Calculated properties

formula; symmetry; system; functional; remark; result; measured
AsBa₄; Pm-3m; -; DFT-LDA; -; cell volume per atom 51.0 Å^3/atom; -
Al₂GeSiTa₈; P422; -; WC; doubtful: it includes the strain energy of another functional's geometry; E_mix (ref. Ta₄AlSi and Ta₄AlGe, both I422) -3.228 meV per atom; -
Al; P6/mmm; -; r2SCAN-L; -; cell volume per atom 16.2 Å^3/atom; Al (Fm-3m): volume = 16.60 Å³/atom (diffraction)
Ag₂BaSn₂; I4/mmm; biaxial ε_∥ = +0.75%, (100) plane; PET-OMAD-S (machine-learned potential); -; "E_strain 0.913 meV per atom; average in-plane stress (tensile positive) 0.746 GPa"; -
Ag2WSe4; I-42m; -; BEEF-vdW; "doubtful: it relaxed to a cell whose proportions differ from the given one's by over 8%; without LO-TO splitting"; highest Γ-point phonon frequency 276 1/cm; -
SnVZr; P4/nmm; -; DFT (PBEsol); -; "D(E) averaged from about 0.2 eV below to about 0.2 eV above E_F 0.526 states/eV per atom; C11 149.5 GPa; C12 151.6 GPa; C13 100.7 GPa; C33 225.9 GPa; C44 68.55 GPa"; -
Rb2AgAuTe2; P-6m2; -; N12; -; cell volume per atom 34.2 Å^3/atom; -
CGa₄O₄; I-4; -; evGW0@r2SCAN; -; calculated minimum direct energy gap 4.071 eV; -
MoSSe; P2₁/m; lattice parameters set to SnSSe values; rVV10; -; lowest optical phonon frequency at Γ (imaginary shown as negative) 78.81 1/cm; -
FeSnSi; I4/mmm; -; LAK; -; "D(E) averaged from about 0.4 eV below to about 0.4 eV above E_F 0.394 states/eV per atom; spin polarization near E_F -35.20 %; largest local spin magnetic moment μ_spin 1.548 μ_B"; -
C₂Lu₄SbSn; P-6m2; -; PET-OMAD-S (machine-learned potential); -; lowest optical phonon frequency at Γ (imaginary shown as negative) 38.09 1/cm; -
ISbSr₂; R-3m; -; DFT-LDA; -; m_e* 0.33 m_0; -